Computed values

Task: estimate the HSE12 result for Ru4NiPd3Si4 (space group I-42m) (remark: doubtful).
Answer: atomic volume 13.6 Å³ per atom

Task: estimate the SevenNet-0 (machine-learned potential) result for monoclinic Al3SbS4Se2 (space group Cm, monoclinic).
Answer: atomic volume 26.5 Å³ per atom

Task: estimate the MS0 result for tetragonal BaCaMg6La4 (space group I4/mmm, tetragonal).
Answer: atomic volume 32.7 Å³ per atom

Task: estimate the DFT-LDA result for CrB-type YGe (space group Cmcm, orthorhombic).
Answer: atomic volume 21.4 Å³ per atom

Q: What does DFT-LDA give for YNiHgGe2 (space group I-4m2)?
A: The atomic volume is 17.7 Å³ per atom.

Task: estimate the r2SCAN+rVV10 result for AcLuTe3 (space group Cmcm).
Answer: atomic volume 34.0 Å³ per atom

Task: estimate the HSEsol result for rhombohedral Hg4STe3 (space group R3m, rhombohedral).
Answer: atomic volume 31.6 Å³ per atom

Task: estimate the optB88-vdW result for rhombohedral SrHgAsI (space group R-3m, rhombohedral).
Answer: atomic volume 33.8 Å³ per atom

Task: estimate the optB88-vdW result for Zr6AlGa2C3 (space group C2/m).
Answer: atomic volume 17.2 Å³ per atom

Q: What does modified Tersoff (force field) give for hexagonal diamond Si (space group P63/mmc)?
A: The atomic volume is 20.0 Å³ per atom.
Experiment gives Si (Fd-3m) a volume of 20.02 Å³/atom (300 K, diffraction).

Task: estimate the HSE06 hybrid DFT result for tetragonal SmCu2Ge2 (space group I4/mmm, tetragonal) (remark: not the ground state).
Answer: atomic volume 18.2 Å³ per atom

Task: estimate the DFT (PBEsol) result for orthorhombic Cu2HgPbS2Se2 (space group Fmm2, orthorhombic).
Answer: atomic volume 23.2 Å³ per atom

Q: What does PET-MAD-S 1.6+D3(BJ) (machine-learned potential) give for monoclinic LaScTa2O8 (space group C2, monoclinic) ((100) biaxial strain, ε = -3%)?
A: The atomic volume is 11.8 Å³ per atom.

Q: What does MACE-MPA-0 (machine-learned potential) give for orthorhombic Rb4Au4Se2TeS (space group Imm2, orthorhombic) (under an applied pressure of 6 GPa)?
A: The atomic volume is 27.4 Å³ per atom.

Q: What does PET-OMat-S (machine-learned potential) give for orthorhombic Nb2PdSi2 (space group Immm, orthorhombic) (-0.75% [100] uniaxial strain)?
A: The atomic volume is 15.5 Å³ per atom.

Q: What does HISS give for tetragonal Mg3PtCu2 (space group P4/mmm, tetragonal)?
A: The atomic volume is 15.7 Å³ per atom.